DFT results

defect chalcopyrite CdAl2S4 in I-4
functional: HSEsol
mean atomic volume: 22.1 Å^3/atom
expt.: volume 22.82 Å³/atom (diffraction)

Al28 Mg1 O42 in #143
functional: r2SCAN meta-GGA
mean atomic volume: 8.8 Å^3/atom

Li3 Na1 O4 Ti1 in #88
functional: r2SCAN+rVV10
mean atomic volume: 10.9 Å^3/atom

Mo1 Nb1 Ni3 Si1 in #186
functional: r2SCAN meta-GGA
mean atomic volume: 12.5 Å^3/atom

B6 Re5 in #65
functional: r2SCAN meta-GGA
mean atomic volume: 9.6 Å^3/atom

O6 V2 Zn1 in #15
functional: r2SCAN+U+rVV10
mean atomic volume: 13.2 Å^3/atom
expt.: O6 V2 Zn1 (C2): volume 11.07 Å³/atom (diffraction)

La6 N8 W1 in #225
functional: r2SCAN meta-GGA
mean atomic volume: 17.8 Å^3/atom

Hf3 Ni1 S6 in #62
functional: r2SCAN meta-GGA
mean atomic volume: 19.9 Å^3/atom

Al1 Be1 Nd3 S7 in #173
functional: r2SCAN meta-GGA
mean atomic volume: 22.2 Å^3/atom

Ga1 Hf1 Ni2 in #194
functional: revTPSS
mean atomic volume: 13.9 Å^3/atom
expt.: Ga1 Hf1 Ni2 (Fm-3m): volume 13.81 Å³/atom (diffraction)

N2 Sb1 Zr2 in #164
functional: r2SCAN meta-GGA
mean atomic volume: 16.9 Å^3/atom

Cs4 F9 Ge1 Na1 O3 W1 in #160
functional: r2SCAN meta-GGA
mean atomic volume: 18.0 Å^3/atom

Co5 Fe2 Si1 in #55
functional: r2SCAN meta-GGA
mean atomic volume: 11.0 Å^3/atom

monoclinic Sr2SiO4
functional: r2SCAN meta-GGA
mean atomic volume: 14.0 Å^3/atom

ordered CuGa0.5Al0.5O2 in #164
functional: HSE06 hybrid DFT
mean atomic volume: 10.5 Å^3/atom

Cd1 Cs1 Dy1 S3 in #63
functional: r2SCAN+rVV10
mean atomic volume: 28.1 Å^3/atom

ordered Ga0.875Al0.125As in #216
functional: r2SCAN+rVV10
mean atomic volume: 22.5 Å^3/atom

Mo1 Ni1 O4 in #63
functional: r2SCAN+U+rVV10
mean atomic volume: 12.4 Å^3/atom

In2TiO5 in Pnma
functional: r2SCAN+rVV10
mean atomic volume: 11.8 Å^3/atom

Nb29 O31 Ta1 in #75
functional: r2SCAN meta-GGA
mean atomic volume: 12.4 Å^3/atom

Cs1 Si2 Ta8 Te8 in #21
functional: r2SCAN meta-GGA
mean atomic volume: 28.6 Å^3/atom

In17 Mo2 O36 Ru1 Sb1 in #1
functional: r2SCAN meta-GGA
mean atomic volume: 12.2 Å^3/atom

IrF3 in Im-3
functional: r2SCAN+rVV10
mean atomic volume: 12.8 Å^3/atom
expt.: IrF3 (R-3c): volume 12.13 Å³/atom (diffraction)

Al2 In6 N10 Sn1 Zn1 in #1
functional: r2SCAN meta-GGA
mean atomic volume: 14.0 Å^3/atom

Cu2BeSnS4 in I-42m
functional: r2SCAN meta-GGA
mean atomic volume: 18.3 Å^3/atom

La2WO6 in P212121
functional: r2SCAN meta-GGA
mean atomic volume: 15.4 Å^3/atom
expt.: La2WO6 (Pmn21): volume 15.04 Å³/atom (298 K, diffraction)

HgAl2S3 in P-3m1
functional: r2SCAN meta-GGA
mean atomic volume: 22.1 Å^3/atom

Hg2 O7 Ta2 in #227
functional: r2SCAN meta-GGA
mean atomic volume: 13.1 Å^3/atom

As1 Li1 O4 Zn1 in #146
functional: r2SCAN meta-GGA
mean atomic volume: 12.8 Å^3/atom

Ru1 Te1 Ti1 in #216
functional: DFT (PBEsol)
mean atomic volume: 18.6 Å^3/atom

coesite (SiO2) in #15
functional: r2SCAN meta-GGA
mean atomic volume: 11.4 Å^3/atom
expt.: volume 11.45 Å³/atom (diffraction)

Cu3 Lu1 O6 in #12
functional: r2SCAN+U+rVV10
mean atomic volume: 11.5 Å^3/atom